DFT results

GGA-PBEsol gives Sc2VAsO8 (Amm2, orthorhombic) (remark: doubtful) a hole conductivity effective mass (directional harmonic mean) of 1.752 m0. r²SCAN+D3(BJ) gives spinel Mg2GeO4 (under an applied pressure of 7.5 GPa) a hole conductivity effective mass (directional harmonic mean) of 0.950 m0. optB86b-vdW gives C18H16N4O2 (P-1) (at 2 GPa) (remark: doubtful) a hole conductivity effective mass (directional harmonic mean) of 3.575 m0. vdW-DF-cx gives CsLiZrF6 (P312) a hole conductivity effective mass (directional harmonic mean) of 2.634 m0. r²SCAN gives BaZn2Si2O7 (Cmcm, orthorhombic) a hole conductivity effective mass (directional harmonic mean) of 2.610 m0 and a median ħω of optical transitions of 11.96 eV. r²SCAN predicts that Au4Sc4TeSe7 (Pm) has a hole conductivity effective mass (directional harmonic mean) of 0.458 m0. OFR2 predicts that NaH3NBr (P21, monoclinic) has a hole conductivity effective mass (directional harmonic mean) of 3.172 m0. r²SCAN+D3(BJ)-ATM gives C4HN5 (P21/c) (+1.5% uniaxial strain along [100], other dimensions held) a hole conductivity effective mass (directional harmonic mean) of 6.284 m0, an energy difference ΔE with respect to the unstrained lattice of 0.165 meV/atom and a uniaxial stress (tension positive) of 0.290 GPa. DFT-LDA gives GaAl4P4As (R3m) (+3.6% shear strain between [0001] and [11-20]) a hole conductivity effective mass (directional harmonic mean) of 0.322 m0, an energy difference ΔE with respect to the unstrained lattice of 3.427 meV/atom and a shear stress τ of 1.494 GPa. r²SCAN gives ordered Y3Sc0.5Ga0.5N4 (P2/m, monoclinic) (-3% isotropic strain within the (001) plane) a hole conductivity effective mass (directional harmonic mean) of 0.416 m0, an energy difference ΔE with respect to the unstrained lattice of 32.60 meV/atom and a mean in-plane stress (negative in compression) of -13.10 GPa. HLE17 gives MgSn2I6 (C2/m, monoclinic) a hole conductivity effective mass (directional harmonic mean) of 1.403 m0. GGA-PBEsol gives half-Heusler TiNiGe (F-43m, cubic) (uniaxially strained by +0.8% along [111]) a hole conductivity effective mass (directional harmonic mean) of 0.878 m0, an energy difference ΔE with respect to the unstrained lattice of 0.664 meV/atom and a uniaxial stress (tension positive) of 1.946 GPa. r²SCAN+D4+SOC predicts that C10H10O4Te2 (P-1) (at 1.5 GPa) has a hole conductivity effective mass (directional harmonic mean) of 1.027 m0. TPSS gives KAsTi2O6 (Amm2, orthorhombic) (under an applied pressure of 6 GPa) a hole conductivity effective mass (directional harmonic mean) of 1.624 m0. r²SCAN gives C5H4N2O3S2 (P-1) (-3.6% biaxial strain in the (001) plane) a hole conductivity effective mass (directional harmonic mean) of 1.740 m0. rMS-RPBEl gives SbSe2 (C2/m, monoclinic) (using the AsSe2 cell parameters) (remark: doubtful: the cell's symmetry or starting geometry may have kept it from a lower structure) a hole conductivity effective mass (directional harmonic mean) of 0.342 m0. r²SCAN-L gives NaIF (I4/mmm, tetragonal) a hole conductivity effective mass (directional harmonic mean) of 0.853 m0. r²SCAN+rVV10 predicts that C5H3Br2N (Fmm2, orthorhombic) has a hole conductivity effective mass (directional harmonic mean) of 1.262 m0. TASK gives LiScZr2O6 (R3) (remark: doubtful) a hole conductivity effective mass (directional harmonic mean) of 3.418 m0. GGA-PBEsol gives Ba3SrGe2O6 (P-3m1) a hole conductivity effective mass (directional harmonic mean) of 1.001 m0, a Voigt–Reuss–Hill shear modulus of 13.24 GPa, a polycrystalline Young's modulus (Hill) of 37.31 GPa, an elastic tensor component C11 of 102.3 GPa and an elastic tensor component C12 of 59.24 GPa. r²SCAN+D3(BJ) predicts that C16H10ZnN4O2 (P-1) (at 2 GPa) has a hole conductivity effective mass (directional harmonic mean) of 1.819 m0. TASK predicts that ZrSn2S4Se2 (Cm) (+2.4% uniaxial strain along [010], other dimensions held) (remark: doubtful) has a hole conductivity effective mass (directional harmonic mean) of 0.535 m0. HSE06+D3(BJ) predicts that C8H7BrO2 (P-1, triclinic) (under an applied pressure of 2 GPa) (remark: doubtful) has a hole conductivity effective mass (directional harmonic mean) of 2.286 m0. GGA-PBEsol gives CsInS2 (R-3m) (on the lattice of CsScS2) a hole conductivity effective mass (directional harmonic mean) of 0.631 m0. r²SCAN gives Al4BP5 (R3m, rhombohedral) a hole conductivity effective mass (directional harmonic mean) of 0.352 m0. rVV10 predicts that monoclinic tetrathiafulvalene (C6H4S4) has a hole conductivity effective mass (directional harmonic mean) of 2.033 m0. GGA-PBEsol gives 2H delafossite CuAlO2 (uniaxially strained by +1.6% along [11-20]) (remark: doubtful) a hole conductivity effective mass (directional harmonic mean) of 6.042 m0. As measured, unstrained CuAlO2 (delafossite 3R, R-3m) has a hole mass of 0.6 m_e (single crystal, in the basal plane, 300 K, ARPES). GGA-PBEsol gives Cs2CuBrCl6 (I4/mmm, tetragonal) (remark: doubtful: two programs disagree under PBEsol) a hole conductivity effective mass (directional harmonic mean) of 0.628 m0. vdW-DF-cx predicts that NaSbV4O12 (P-1) (remark: doubtful) has a hole conductivity effective mass (directional harmonic mean) of 4.342 m0. GGA-PBEsol predicts that BaCa5ZrO8 (Immm, orthorhombic) (using the BaSr5ZrO8 cell parameters) (remark: doubtful) has a hole conductivity effective mass (directional harmonic mean) of 1.107 m0. TM predicts that ordered Cs2AuSb0.5P0.5 (Amm2, orthorhombic) has a hole conductivity effective mass (directional harmonic mean) of 0.988 m0. r²SCAN predicts that BaZrS4 (C2/c, monoclinic) (using the BaTiS4 cell parameters) (remark: doubtful) has a hole conductivity effective mass (directional harmonic mean) of 1.291 m0.